At the PET-MAD-S 1.6 (machine-learned potential) level, beta-cupric selenide (remark: doubtful: it includes the strain energy of another functional's geometry) shows an E_f of -0.18 eV atom⁻¹. In the lab, it shows a formation enthalpy of -36.8 kJ/mol (β, 298 K).
According to DFT (LDA), CrMnO8V2 (C2/m) ((001) plane strained biaxially by +1%, remaining dimensions unchanged) has an average distance from each atom to its closest neighbor of 1.740 angstrom, a shortest Cr–X distance (X in the first shell) of 1.890 angstrom and a maximum first-shell bond length around chromium of 1.953 angstrom.
According to revPBE, Al4InN6Sc (Cm) has a CBM effective mass of 0.32 m₀.
At the r²SCAN+rVV10 level, ordered Sn0.5Ge0.5O (P4/nmm) ((001) biaxial strain, ε = -3%) shows an average volume per atom of 14.7 Å³ per atom.
At the DFT (PBE) level, hexagonal tungsten silicide (P6222) ((0001) biaxial strain, ε = -4.5%) (remark: without LO-TO splitting) shows a maximum zone-center phonon frequency (no LO-TO splitting) of 475 cm-1. Measurements on WSi2 (I4/mmm) find a highest zone-centre phonon of 450 cm⁻¹ (film, Raman scattering).
According to DFT (LDA), MnSe (Pmc21) (-2% uniaxial strain along [100]) has a maximum first-shell bond length around selenium of 2.412 angstrom and a mean lateral strain ε_lat of 0.721 %.
According to DFT (LDA), Sc6Se2Te7 (C2/m) has a mh* (harmonic average over directions) of 0.246 m₀.
At the DFT (PBEsol) level, ordered Hf0.5Zr0.5SiO4 (Pmm2) shows an E_f of -2.77 eV atom⁻¹.
According to DFT (r2SCAN), Ga3N5Y2 (Immm) has a theoretical band gap of 0.71 eV.
According to rigid-ion Morse (force field), MgZn2O3 (Cm) (Cm order with 44% unlike pairs) has an average volume per atom of 11.8 Å³ per atom.
At the rev-vdW-DF2 level, Co3GeNb3Si2Sn (Pm) shows an E_f of -0.29 eV atom⁻¹.
According to CHGNet 0.3.0 (machine-learned potential), Ag (Fm-3m) has a K0 of 74 GPa. Experimentally, it has a bulk modulus of 103.6 GPa (fcc, 298 K).